Formula  Symmetry  lab value  Theory  Result
lanthanum copper oxytelluride  #129  a = 4.181, c = 9.344 Å  vdW-DF3-opt2  cell parameter a 4.165 Å; lattice constant c 9.256 Å
monoclinic cupric fluoride  -  a = 3.302, b = 4.56, c = 5.352 Å (295 K, powder X-ray diffraction, on the paper's own axes)  MS2  cell parameter a 3.369 Å; unit-cell parameter b 4.531 Å; lattice constant c 5.315 Å; β 120.23 °
CsCl-type RuHf  -  a = 3.225 Å (diffraction)  r2SCAN  cell parameter a 3.226 Å
orthorhombic gadolinium orthoaluminate  -  a = 5.305, b = 7.449, c = 5.254 Å (295 K, diffraction, on the paper's own axes)  r2SCANh  cell parameter a 5.298 Å; unit-cell parameter b 7.429 Å; lattice constant c 5.236 Å
Ba5B3O9F  #62  a = 7.608, b = 14.83, c = 10.287 Å (orthorhombic, Sr5(BO3)3F type, Pnma setting, X-ray diffraction, on the paper's own axes)  revPBE+D3  cell parameter a 7.636 Å; unit-cell parameter b 14.910 Å; lattice constant c 10.347 Å
kagome-staircase nickel orthovanadate  -  a = 5.936, b = 11.42, c = 8.24 Å (on the paper's own axes)  BEEF-vdW  cell parameter a 5.984 Å; unit-cell parameter b 11.549 Å; lattice constant c 8.319 Å
tetragonal bismuthyl iodide  -  a = 3.99, c = 9.21 Å (powder, 295 K, X-ray diffraction)  PBE+D3  cell parameter a 4.000 Å; lattice constant c 9.142 Å
Heusler Co2FeGe  Fm-3m  a = 5.738 Å (Heusler)  HSE06+D3  cell parameter a 5.648 Å
wurtzite magnesium telluride  #186  a = 4.54, c = 7.395 Å  LAK  cell parameter a 4.616 Å; lattice constant c 7.523 Å
α-niobium(IV) oxide  -  a = 4.837 Å (tetragonal, subcell; superstructure a is 2√2 times larger, X-ray and electron diffraction)  r2SCAN+rVV10  cell parameter a 13.692 Å; lattice constant c 5.984 Å
full-Heusler SnHfRu2  -  -  r2SCAN+rVV10  cell parameter a 6.383 Å
cyanospinel mercuric potassium cyanide  -  a = 12.784 Å (spinel-type, 298 K, neutron powder diffraction)  PBE  cell parameter a 13.010 Å